Crystal & Space group & expt. & Functional & Formation energy per atom [eV atom⁻¹] \\
\hline
LaSi (lanthanum monosilicide) & Cmcm, orthorhombic & LaSi (Pnma): formation enthalpy = -130 kJ/mol (298 K) & r²SCAN & -0.81 \\
LaMg34B70 & P6/m & - & r²SCAN & -0.17 \\
Ce2Pt6Ga & C2/m & - & r²SCAN & -1.02 \\
ZrBr3 (zirconium tribromide) & P63/mcm, hexagonal & formation enthalpy = -636 kJ/mol (hexagonal, 298 K) & r2SCAN+rVV10 & -1.58 \\
Zn & P63/mmc & - & r2SCAN+rVV10 & 0.01 \\
Ba24Ir(BO3)8P7 & P-3m1, trigonal & - & r²SCAN & -2.45 \\
wittichenite (BiCu3S3) & - & formation enthalpy = -209.9 kJ/mol (powder, 298 K, EMF with solid electrolyte) & r²SCAN & -0.29 \\
Ta2BeSi2 & P4/mbm, tetragonal & - & r²SCAN & -0.21 \\
Ca2O(O2) & P2/c & - & r2SCAN+rVV10 & -2.54 \\
NaCrAs & P4/nmm, tetragonal & - & r2SCAN+rVV10 & -0.43 \\
LiSr7Cu16O24 & Pmm2, orthorhombic & - & r2SCAN+U & -1.50 \\
GaAsO4 (gallium arsenate) & C2/m, monoclinic & GaAsO4 (P3121): formation enthalpy = -240.6 kcal/mol (298 K) & HSE & -1.46 \\
LiCdInI4 & Pnma, orthorhombic & - & r²SCAN & -0.84 \\
Ti7V2Sn2C7N & P3m1, trigonal & - & r²SCAN & -0.86 \\
CdZn7Se8 & F-43m, cubic & - & HSE & -0.85 \\
Ca3CdSe3S & Pm-3m, cubic & - & r2SCAN+rVV10 & -1.93 \\
Ti12GeW2O32 & C2, monoclinic & - & r2SCAN+rVV10 & -3.07 \\
MgZnSiO4 & R-3 & - & r²SCAN & -2.65 \\
Ca2Zr3O8 & R-3m, rhombohedral & - & r²SCAN & -3.56 \\
La3SbN & Pnma, orthorhombic & - & r²SCAN & -1.23 \\
AuIn15Sn16O56 & R-3m, rhombohedral & - & r²SCAN & -1.69 \\
CuZn4S4Br & P213, cubic & - & r²SCAN & -0.82 \\
CaLaAg3 & Cmcm & - & r²SCAN & -0.28 \\
Cs2Ge2SiO7 & Pmn21 & - & r2SCAN+rVV10 & -2.22 \\
CsLiGa2Te2S2 & P-1, triclinic & - & r2SCAN+rVV10 & -0.95 \\
Sr5CuIr4O18 & P1 & - & r²SCAN & -1.65 \\
BiAsO3 & P2/c, monoclinic & - & r2SCANh & -1.24 \\
Sr16ThHf15O48 & P-1, triclinic & - & r2SCAN0 & -3.68 \\
K4In4Ta5W3O24 & R3m, rhombohedral & - & r²SCAN & -2.42 \\
La3Ru2Cu & Pnma, orthorhombic & - & r²SCAN & -0.19 \\
CsAlWSi2N5 & P3m1, trigonal & - & r2SCAN+rVV10 & -1.09 \\
LiIn2AsSe2 & I-4m2 & - & r2SCAN+rVV10 & -0.80 \\